Simulation summary

formula & symmetry & theory & result & expt. \\
\hline
Pu2CdK3O9 & P-3m1 & r2SCAN shifted to the HSE06 gap & refractive index at 589 nm (across c) 2.37; refractive index at 589 nm (along c) 2.39 & - \\
PuCuNa2Cl8 & P-1 & r2SCAN+rVV10 shifted to the HSE06 gap & refractive index at 589 nm (at 24° from b) 1.78; refractive index at 589 nm (at 45° from a) 1.94; refractive index at 589 nm (at 26° from c) 2.03 & - \\
K4FrBr5 & Immm & r2SCAN+rVV10 shifted to the HSE06 gap & refractive index at 589 nm (along a) 1.64; refractive index at 589 nm (along b) 1.65; refractive index at 589 nm (along c) 1.65 & - \\
Ba3Sb2S7 & C2/c & r2SCAN+rVV10 shifted to the HSE06 gap & refractive index at 589 nm (along b) 2.48; refractive index at 589 nm (nearly perpendicular to the bc plane) 2.54; refractive index at 589 nm (at 4° from c) 2.56 & - \\
CeCr3B4O12 & R32 & r2SCAN+U shifted to the HSE06 gap & refractive index at 589 nm (across c) 1.94; refractive index at 589 nm (along c) 1.86 & - \\
TcFr3O4 & Pmn21 & r2SCAN+rVV10 shifted to the HSE06 gap & refractive index at 589 nm (along a) 1.94; refractive index at 589 nm (along b) 1.98; refractive index at 589 nm (along c) 1.96 & - \\
LaKGeSe4 & P21 & r2SCAN+rVV10 shifted to the HSE06 gap & refractive index at 589 nm (nearly perpendicular to the ab plane) 2.45; refractive index at 589 nm (at 4° from a) 2.60; refractive index at 589 nm (along b) 2.61 & - \\
Cu2CaO3 & Pmmn & r2SCAN shifted to the HSE06 gap & refractive index at 589 nm (along a) 3.34; refractive index at 589 nm (along b) 2.19; refractive index at 589 nm (along c) 1.90 & - \\
Co3GdO6 & C2/m & r2SCAN+U shifted to the HSE06 gap & refractive index at 589 nm (perpendicular to the ab plane) 2.23; refractive index at 589 nm (along a) 2.35; refractive index at 589 nm (along b) 2.35 & - \\
Zr2AmAcO7 & Imma & r2SCAN shifted to the HSE06 gap & refractive index at 589 nm (along a) 2.00; refractive index at 589 nm (along b) 2.06; refractive index at 589 nm (along c) 2.00 & - \\
Y2OSe2 & Ibam & r2SCAN shifted to the HSE06 gap & refractive index at 589 nm (along a) 2.57; refractive index at 589 nm (along b) 2.84; refractive index at 589 nm (along c) 2.66 & - \\
BaCuAmO2(BO3) & P4bm & r2SCAN shifted to the HSE06 gap & refractive index at 589 nm (across c) 2.59; refractive index at 589 nm (along c) 2.01 & - \\
PuCs3F7 & Cm & r2SCAN shifted to the HSE06 gap & refractive index at 589 nm (nearly perpendicular to the bc plane) 1.47; refractive index at 589 nm (at 4° from c) 1.48; refractive index at 589 nm (along b) 1.48 & - \\
AlSbO4 & I41md & r2SCAN shifted to the HSE06 gap & refractive index at 589 nm (across c) 1.86; refractive index at 589 nm (along c) 1.94 & - \\
Pb2As3O6Cl & Pnma & r2SCAN+rVV10 shifted to the HSE06 gap & refractive index at 589 nm (along a) 2.12; refractive index at 589 nm (along b) 2.15; refractive index at 589 nm (along c) 2.13 & - \\
C18H14N2O3 & P-1 & r2SCAN+rVV10 shifted to the HSE06 gap & refractive index at 589 nm (at 35° from c) 1.54; refractive index at 589 nm (at 45° from a) 2.05; refractive index at 589 nm (at 43° from b) 2.32 & - \\
Nb4GaTe8 & R3m & r2SCAN+rVV10 shifted to the HSE06 gap & refractive index at 589 nm (across c) 3.33; refractive index at 589 nm (along c) 3.44 & - \\
WSrF6 & R-3 & r2SCAN+U shifted to the HSE06 gap & refractive index at 589 nm (across c) 1.50; refractive index at 589 nm (along c) 1.53 & - \\
WCa2N3 & P-1 & r2SCAN shifted to the HSE06 gap & refractive index at 589 nm (at 37° from b) 2.63; refractive index at 589 nm (at 22° from a) 2.81; refractive index at 589 nm (at 41° from c) 3.03 & - \\
InCu2LaO4 & P-3m1 & r2SCAN shifted to the HSE06 gap & refractive index at 589 nm (across c) 2.26; refractive index at 589 nm (along c) 2.06 & - \\
AuNaH2 & R-3m & r2SCAN shifted to the HSE06 gap & refractive index at 589 nm (across c) 2.82; refractive index at 589 nm (along c) 2.12 & - \\
Cs3KN2O6 & P-3m1 & r2SCAN shifted to the HSE06 gap & refractive index at 589 nm (across c) 1.68; refractive index at 589 nm (along c) 1.59 & - \\
RhSbS3 & Pnma & r2SCAN shifted to the HSE06 gap & refractive index at 589 nm (along a) 4.73; refractive index at 589 nm (along b) 5.18; refractive index at 589 nm (along c) 5.51 & - \\
Sn2SrS3 & P21/c & r2SCAN+rVV10 shifted to the HSE06 gap & refractive index at 589 nm (at 26° from a) 3.70; refractive index at 589 nm (at 20° from c) 3.96; refractive index at 589 nm (along b) 4.13 & - \\
Na3TiF6 & P21/c & r2SCAN+U shifted to the HSE06 gap & refractive index at 589 nm (along c) 1.41; refractive index at 589 nm (along b) 1.42; refractive index at 589 nm (perpendicular to the bc plane) 1.43 & refractive index 1.382 (powder, at 589 nm, least principal value, optical microscopy), refractive index 1.387 (powder, at 589 nm, greatest principal value, optical microscopy) \\
Sb3SBr7 & Cm & r2SCAN+rVV10 shifted to the HSE06 gap & refractive index at 589 nm (at 17° from c) 2.49; refractive index at 589 nm (at 58° from a) 2.68; refractive index at 589 nm (along b) 2.74 & - \\
Mo2BiLiO8 & I-4 & r2SCAN shifted to the HSE06 gap & refractive index at 589 nm (across c) 2.42; refractive index at 589 nm (along c) 2.30 & - \\
AlGaMgTe2Se2 & C2 & r2SCAN+rVV10 shifted to the HSE06 gap & refractive index at 589 nm (at 14° from a) 2.71; refractive index at 589 nm (along b) 2.75; refractive index at 589 nm (at 29° from c) 2.77 & - \\
C26H24Cl6N2O2Pt & P-1 & r2SCAN+rVV10 shifted to the HSE06 gap & refractive index at 589 nm (at 22° from a) 1.77; refractive index at 589 nm (at 43° from c) 2.10; refractive index at 589 nm (at 28° from b) 2.33 & - \\
Ba3La2C5O15F2 & C2/m & r2SCAN shifted to the HSE06 gap & refractive index at 589 nm (at 12° from c) 1.61; refractive index at 589 nm (along b) 1.75; refractive index at 589 nm (at 17° from a) 1.75 & - \\
C2H8AsNO6 & P21/c & r2SCAN+rVV10 shifted to the HSE06 gap & refractive index at 589 nm (at 43° from a) 1.58; refractive index at 589 nm (along b) 1.61; refractive index at 589 nm (at 41° from c) 1.63 & - \\
CrSbF4 & Pmn21 & r2SCAN+U shifted to the HSE06 gap & refractive index at 589 nm (along a) 1.92; refractive index at 589 nm (along b) 3.50; refractive index at 589 nm (along c) 3.46 & - \\